Simulation summary

Formula  Space group  System  experiment  Functional  Remark  Result
AlTeS  P2_1/c  -  -  DFT-PBEsol  -  reflectance at 589 nm 82.53 %; RI at 589 nm 0.434; extinction coefficient κ (λ = 589 nm) 2.807; RI at 193 nm 2.098; extinction coefficient κ (λ = 193 nm) 2.527
Cs2SrF4  I4/mmm  -  -  hybrid DFT (HSE06)  -  calculated direct gap Eg,dir 7.716 eV
SrZn3Ga  I4mm  -  -  DFT (r2SCAN)  -  volume 20.1 Å3/atom
CaRhAs  P2_13  P = 6 GPa  -  DFT (LDA)  -  volume 19.4 Å3/atom
Bi2Sb2Se3Te3  P2/m  -  -  r2SCAN+D3(BJ)  doubtful: the gap is so narrow that the bands may be crossed or inverted  calculated direct gap Eg,dir 0.131 eV
Ni2Au  P-3m1  keeping the Rh2Au lattice  -  DFT (r2SCAN)  -  C12 90.24 GPa; C13 42.06 GPa; C33 75.57 GPa; C44 18.70 GPa; max. atomic spin moment ms 0.814 μ_B; isotropic Poisson ratio (VRH) 0.336
PbMgSn2S4  Cmmm  -  -  DFT (r2SCAN)  -  bulk modulus B0 62 GPa
AuS  P6_3/mmc  -  -  DFT (LDA)  -  calculated band gap 0.00 eV
WCo2Pt  I4/mmm  at 5 GPa  -  SevenNet-l3i5 (machine-learned potential)  -  volume 13.1 Å3/atom
D019 Ti3Al  -  -  volume 16.72 Å³/atom (300 K, diffraction)  HISS  -  volume 16.3 Å3/atom
KAc2OsSe6  Fm-3m  -  -  BEEF-vdW  doubtful: the run may have ended in a false, metastable or unconverged electronic or spin state  net magnetic moment μ 0.00 μ_B/atom
Y6Ir4AgAu  I4/mmm  on the lattice of Y6Cu4AgAu  -  MACE-MPA-0 (machine-learned potential)  -  bulk modulus B0 88 GPa
TiSiGe  Amm2  biaxially strained by -0.75% in the (010) plane  -  DFT-PBEsol  -  electronic DOS in a window of about ±0.2 eV centered on the Fermi energy 0.273 states/eV per atom; strain energy per atom 1.314 meV atom⁻¹; mean in-plane stress σ∥ (positive = tensile) -1.911 GPa
NdPd2Sn2  I4/mmm  uniaxial strain ∥ [100]: -1%  -  hybrid DFT (HSE06)  -  net magnetic moment μ 0.63 μ_B/atom
MnGa4  Im-3m  sheared by +3% between the [110] and [001] axes  -  DFT-PBEsol  not the ground state  net magnetic moment μ 0.11 μ_B/atom
Fe2Si  P-3m1  -  -  DFT (LDA)  -  volume 10.1 Å3/atom
MgPbZn2Se2S2  Cm  -  -  hybrid DFT (HSE06)  -  calculated band gap 1.79 eV
TiMoReS6  P3m1  P = 2 GPa  -  rVV10  -  electronic DOS in a window of about ±0.2 eV centered on the Fermi energy 0.442 states/eV per atom; spin polarization ratio near the Fermi energy 34.18 %; max. atomic spin moment ms 0.339 μ_B
VNiSb  P6_3/mmc  -  -  DFT-PBEsol  -  net magnetic moment μ 0.36 μ_B/atom
BaZrNi2Sb2  R3m  -  -  DFT (LDA)  -  volume 22.1 Å3/atom
Mn2HfMoO8  Cmmm  -  -  DFT (r2SCAN)  -  max. atomic spin moment ms 3.431 μ_B
C4H9NO4Se  Pc  -  -  rVV10  -  reciprocal of the direction-averaged inverse hole effective mass 2.251 m_0
Nb3Cr  P63/mmc  -  -  DFT-PBEsol  -  wavenumber of the lowest-lying optical phonon at the Brillouin zone centre (negative if imaginary) 51.71 cm^-1
CdSc2O4  Fd-3m  P = 4 GPa  -  hybrid DFT (HSE06)  -  lattice parameter a 8.946 angstrom; theoretical density 4.941 g/cm^3; avg. NN distance rNN 2.117 angstrom; mean Sc-site bond distance (CN = 6) 2.108 angstrom
NbTe2  Fmm2  -  NbTe2 (monoclinic, distorted octahedral, C2/m): density 7.37 g/cm³  r2SCAN+D3(BJ)  -  theoretical density 7.087 g/cm^3; avg. NN distance rNN 2.794 angstrom; lattice parameter a 3.699 angstrom; unit cell dimension b 13.88 angstrom; c 6.355 angstrom; mean Te-site bond distance (CN = 4) 3.005 angstrom
In3Ga2P2As3  R3m  -  -  PET-OMat-S (machine-learned potential)  -  bulk modulus B0 55 GPa
AgBiTe2  R-3m  started as R-3m  AgBiTe2 (P-3m1): volume 29.89 Å³/atom (diffraction)  DFT (r2SCAN)  -  volume 29.6 Å3/atom
Au15AgSn4  P4/mmm  -  -  HISS  -  volume 18.6 Å3/atom
Ru3Co  Imm2  -  -  DFT-PBEsol  -  ΔEf 0.09 eV per atom
CdAl4SbAs3Se  Pm  +2.25% biaxial strain in the (100) plane  -  DFT (r2SCAN)  -  volume 25.9 Å3/atom
BaSrRhH5  Imm2  -  -  hybrid DFT (HSE06)  -  volume 15.0 Å3/atom
Ta2MnFeIr2Al2  P-4m2  -  -  hybrid DFT (HSE06)  -  net magnetic moment μ 0.13 μ_B/atom